DFT results

## Mn4N (Pm-3m, cubic), -0.8% uniaxial strain along [111]
PBEsol results
remark: doubtful
mean atomic volume: 10.0 Å³/atom
experimental value: unstrained Mn4N (Pm-3m): volume 11.57 Å³/atom (diffraction)

## 4H-ZnS (P63mc, hexagonal), +1% uniaxial strain along [0001]
HSE06@PBE results
theoretical VBM–CBM gap: 3.37 eV
experimental value: unstrained ZnS (4H, P63mc): band gap 3.85 eV

## WTiMo2Te8 (Imm2, orthorhombic)
LDA results
remark: doubtful: it includes the strain energy of another functional's geometry
ΔHf: -0.24 eV atom⁻¹

## TiSn3S5Te3 (P3m1)
rev-vdW-DF2 results
mean atomic volume: 25.4 Å³/atom

## Te2AsPCl2 (Cm, monoclinic)
DD-PBE0+SOC results
remark: doubtful: the k-points may have missed a band edge, or a crossing of bands
theoretical minimum direct energy gap: 1.056 eV

## Mo3Ru3Co2 (Pmm2)
PBEsol+DMFT results
maximum PM-phase persistent d-shell moment: 0.414 Bohr magnetons
instantaneous d-shell moment (maximum over sites): 1.776 Bohr magnetons
m*/m_band: 1.389

## Ba2CdO3 (I4/mmm, tetragonal)
PBEsol results
remark: without LO-TO splitting
highest optical phonon frequency at Γ: 491 cm⁻¹

## CrPt4Ni3 (I4/mmm, tetragonal), -3.6% uniaxial strain along [001]
PBEsol results
near-Fermi-level density of states (DOS, window half-width ≈ 0.2 eV): 1.502 states/eV per atom
near-EF spin polarization: 4.78 %
highest spin moment of any atom: 2.096 Bohr magnetons
magnetocrystalline anisotropy per atom (positive favours an easy axis over an easy plane): -0.293 meV per atom
MAE per unit volume (positive for easy-axis anisotropy): -3.659 MJ/m³
M_orb for the most magnetic atomic species: 0.071 Bohr magnetons

## Co4IrRhSi2 (P-4m2, tetragonal)
HSE06 results
remark: doubtful: it relaxed to a cell whose proportions differ from the given one's by over 8%
ΔHf: -0.57 eV atom⁻¹

## Ga2Si2S5O (Cm, monoclinic)
DD-r²SCANH results
theoretical VBM–CBM gap: 2.30 eV

## Ba2ZrS2Te2 (I4/mmm, tetragonal)
mBEEF results
ΔHf: -1.95 eV atom⁻¹

## N2O (Pnma, orthorhombic)
LDA results
remark: doubtful
effective mass of electrons: 5.46 m_0